Calculated properties

In2AlAs3 [P3m1] (uniaxially strained by -3% along [1-100]) was studied in GW (G0W0@PBE), where its calculated min. direct gap equals 0.663 eV.
Within DFT-LDA, Al3P2As [Imm2] is found to have a reciprocal of the direction-averaged inverse hole effective mass of 0.309 m₀.
Within AM05, YScInN3 [P3m1] (+2.4% shear strain between [11-20] and [0001]) (remark: doubtful) is found to have an average electron effective mass of 0.48 m₀.
TiNbAlC [P-6m2] (ε = +3% along [0001], all other strain components zero) was studied in PET-MAD-S 1.6 (machine-learned potential), where its total energy per atom referenced to zero strain equals 9.638 meV/atom and its axial stress under uniaxial loading (tensile positive) equals 7.200 GPa.
CaZnTe2 [R-3m] was studied in vdW-DF-cx, where its θD from elastic constants equals 218.2 K.
Mg2PBr [P3m1] (-1.2% biaxial strain parallel to (0001)) was studied in DFT (PBE), where its strain perpendicular to the (0001) plane equals 0.558 %.
L21 TiCo2Mn was studied in DFT (PBE), where its lowest q = 0 optical phonon frequency ν_opt (minus sign if imaginary) equals 213.1 cm⁻¹.
Hf4Cr3N7 [C2/m] was studied in r2SCAN meta-GGA, where its net magnetic moment μ equals 0.58 Bohr magnetons per atom.
Within DFT (PBEsol), Cr3MnSe4 [P2/m] is found to have a net magnetic moment μ of 0.09 Bohr magnetons per atom.
Sn3SiC4 [P-43m] (+1.6% biaxial strain in the (001) plane, other dimensions held) was studied in DFT-LDA, where its static dielectric constant equals 13.3.
Ru4CSi3 [R3] was studied in MACE-MPA-0 (machine-learned potential), where its V/N equals 12.7 Å³ per atom.
ZrPCl [P-4m2] (under 2 GPa) was studied in DFT-LDA, where its V/N equals 19.9 Å³ per atom.
YScAlN3 [C2/m] (under 3 GPa) was studied in DFT (PBE), where its cell length a equals 10.63 Å, its cell length b equals 3.244 Å, its cell parameter along the c axis equals 8.858 Å, its density ρ equals 4.838 g/cm³, its average nearest-neighbor distance equals 2.101 Å and its shortest Y nearest-neighbour distance equals 2.306 Å.
Si2N2O [Cmc21] (+1% uniaxial strain along [100]) was studied in DFT-LDA, where its total energy per atom referenced to zero strain equals 0.951 meV/atom and its axial stress under uniaxial loading (tensile positive) equals 2.755 GPa.
ordered Si0.5Ge0.5 [P-3m1] (ε = -4.5% along [0001], all other strain components zero) was studied in DFT-LDA, where its lowest q = 0 optical phonon frequency ν_opt (minus sign if imaginary) equals 57.65 cm⁻¹.
Within DFT (PBE), an isolated sheet of WS2 (-1.5% in-plane biaxial strain) is found to have a total energy per atom referenced to zero strain of 7.835 meV/atom and a mean in-plane stress (σxx + σyy)/2 (negative in compression) of -2.954 N/m.
Within HSE06 hybrid DFT, RbCuTiN2 [P-4m2] (+1.6% biaxial strain parallel to (110)) is found to have a calculated min. direct gap of 2.195 eV.
Pd2Ni2GeSi3 [Pm] (+0.75% uniaxial strain along [001]) was studied in DFT (PBE), where its calculated bandgap energy equals 0.00 eV.
Within DFT (PBEsol), AgIn4 [C2/m] is found to have a ΔHf of 0.02 eV/atom.
Within DFT-LDA, FeZnTe2 [P-4m2] (+3.6% biaxial strain parallel to (001)) (remark: doubtful) is found to have a density of states within about 0.4 eV of the Fermi energy of 0.879 states/eV per atom.
Mo2Zr2C3N [R-3m] was studied in DFT (PBE), where its calculated bandgap energy equals 0.00 eV.
Within r2SCAN meta-GGA, Ti [Im-3m] is found to have a V/N of 17.2 Å³ per atom. Experimentally, it has a volume of 17.68 Å³/atom (298 K, diffraction).
Within r2SCAN meta-GGA, ordered PbZr0.5Ti0.5O3 [P4mm] (under 2.5 GPa) is found to have a density ρ of 8.063 g/cm³, an average nearest-neighbor distance of 2.069 Å and a shortest Pb–X distance (X any atom) of 2.505 Å.
Sn2GeTe3 [P-3m1] (uniaxially strained by -1.2% along [1-100]) was studied in PET-OMAD-S (machine-learned potential), where its total energy per atom referenced to zero strain equals 0.537 meV/atom and its axial stress under uniaxial loading (tensile positive) equals -0.495 GPa.